DFT results

DFT-PBE predicts that rock-salt manganese(II) oxide (remark: not the ground state) has a density of states within about 0.2 eV of the Fermi level of 0.448 states/eV per atom, a mean Fermi velocity of 3.435 10⁵ m/s, a spin polarisation near the Fermi level of 42.89 % and a largest spin moment on one atom of 4.332 μB. As measured, it has an ordered moment of 4.892 μB (for Mn, bulk).

DFT (LDA) gives a (100)-oriented surface of Hf-Ti compound HfTi2 (C2/m) (21.2 Å film) (remark: doubtful: it includes the strain energy of another functional's geometry) a surface energy of 2.51 J/m².

DFT-PBEsol predicts that Na4Mg2SeS3 (Fmm2) has a static dielectric constant of 6.8.

HSE06@PBE gives the (11-20) Sn2SeTe surface (R-3m) (8.7 Å film) an ionization potential of 4.64 eV.

DFT-PBEsol gives tantalum vanadium telluride (TaVTe8) (P422) a net magnetic moment of 0.04 μB per atom.

DFT-PBE gives BaSrMnSnO6 (P3m1) (remark: doubtful: the cell and its end members may not have kept one structure) an energy of mixing from Ba2MnSnO6 and Sr2MnSnO6 in the P-3m1 structure of 4.956 meV/atom.

PET-OMAD-S (machine-learned potential) predicts that the (11-20) hcp rhenium surface (P6_3/mmc) (8.3 Å film) has a surface energy of 3.46 J/m².

DFT-PBE predicts that Mg7GeN6 (Ibam) has a theoretical band gap of 1.44 eV.

PBE+D3(BJ) gives Sn3Hf3S6Te5Se (P31m) a density of 6.435 g/cm³, a mean distance to the nearest neighbour of 2.673 Å, a lattice constant a of 6.575 Å, a lattice constant c of 12.41 Å, a mean distance from Se to its 3 nearest neighbours of 2.693 Å and a mean distance from Te to its 3 nearest neighbours of 2.890 Å.

PBE+D3 gives the (010) surface of MgCdZn2O4 (Amm2) (3.9 Å film) (remark: doubtful: it includes the strain energy of another functional's geometry) a surface energy of 2.69 J/m².

optB88-vdW gives the (11-20) Ga2NP surface (R3m) (7.0 Å film) an electron affinity of 4.55 eV.

optB88-vdW predicts that a (001)-oriented surface of chromium manganese aluminum antimonide (CrMnAlSb) (P2_1) (5.0 Å film) has a theoretical band gap of 0.00 eV.

DFT-PBE gives the Re-Cr compound Re2Cr (P-3m1) a volume of 14.1 Å³ per atom.

DFT-PBE predicts that the (001) surface of B20 CoSi (P213) (13.2 Å film) has a theoretical band gap of 0.00 eV.

DFT-PBEsol predicts that a (010)-oriented surface of iron nickel boride (FeNiB2) (Pmn2_1) (5.1 Å film) (remark: doubtful) has a density of states within about 0.2 eV of the Fermi level of 0.873 states/eV per atom.

r2SCAN+D3(BJ) gives a neutral Te vacancy (site 5 of 6) in BiSb3Te6 (P1) (30-atom cell) a theoretical widest gap near the Fermi level of 0.494 eV and a theoretical gap between filled and empty levels of 0.494 eV. Experiment gives undoped BiSb3Te6 (alloy, R-3m) a band gap of 0.17 eV (FTIR absorption edge).

DFT-PBE predicts that the (001) Ruddlesden-Popper barium orthoplumbate surface (I4/mmm) (13.4 Å film) has an electron affinity of 2.59 eV.

hybrid DFT (HSE06) gives germanium at a substitutional site in a sheet of carbon (C) (1 in 32) (remark: doubtful) an ionization potential of 4.69 eV.

DFT-PBEsol gives a (100)-oriented surface of hafnium disilicide (HfSi2) (Fddd) (6.3 Å film) a density of states within about 0.2 eV of the Fermi level of 0.560 states/eV per atom.

DFT-PBE gives the (110) D03-ordered Fe3Co surface (8.0 Å film) a surface energy of 2.41 J/m².

DFT-PBE predicts that a silicon-for-phosphorus substitution (site 2 of 3) in In3Ga2P3As2 (R3m) (16.7% Si) has a lattice constant a of 4.145 Å, a lattice constant c of 51.47 Å, a mean distance from the doped site to its 4 nearest neighbours of 2.642 Å and a change in volume per atom of 0.627 %.

DFT (LDA) predicts that the (110) ZrGeSi surface (F222) (6.6 Å film) has a theoretical band gap of 0.00 eV.

DFT (r2SCAN) predicts that the (001) rock-salt rubidium fluoride surface (Fm-3m) (8.6 Å film) has a theoretical band gap of 5.68 eV. Experimentally, bulk RbF (NaCl structure, Fm-3m) has a band gap of 10.3 eV.

LAK predicts that a neutral strontium monovacancy in cubic strontium chloride (24-atom cell, Sr-rich) (remark: doubtful: it includes the strain energy of another functional's geometry) has a formation energy of 11.32 eV.

DFT-PBE predicts that Cs6InAs3 (P21/m) has a theoretical band gap of 0.53 eV.

HSE06@PBE predicts that the (11-20) GaAlAsSb surface (P3m1) (6.2 Å film) has a theoretical smallest direct gap of 1.410 eV.

PET-OMAD-S (machine-learned potential) predicts that the (11-20) surface of BeTiB (P-6m2) (8.2 Å film) has a surface energy of 3.46 J/m².

DFT-PBE predicts that the (110) surface of BN (F-43m) (11.5 Å film) has an electron affinity of 4.16 eV. As measured, BN (cubic, F-43m) has an electron affinity of -0.3 eV.

DFT-PBE gives a germanium-for-silicon substitution in scandium zinc silicide (ScZnSi) (P-6m2) (1 in 12) a density of states within about 0.4 eV of the Fermi level of 0.421 states/eV per atom.

DFT-PBE predicts that Fe8PbSbAs2 (I4mm) (remark: doubtful: it includes the strain energy of another functional's geometry) has a formation energy of 0.16 eV per atom.

hybrid DFT (HSE06) gives an antimony-for-sulfur substitution in a sheet of gallium(II) sulfide (GaS) (1 in 18) (remark: doubtful) an electron affinity of 5.56 eV.

BLYP gives the (010) SnGeSTe surface (Cm) (4.2 Å film) (remark: doubtful: it includes the strain energy of another functional's geometry) a surface energy of 0.00 J/m².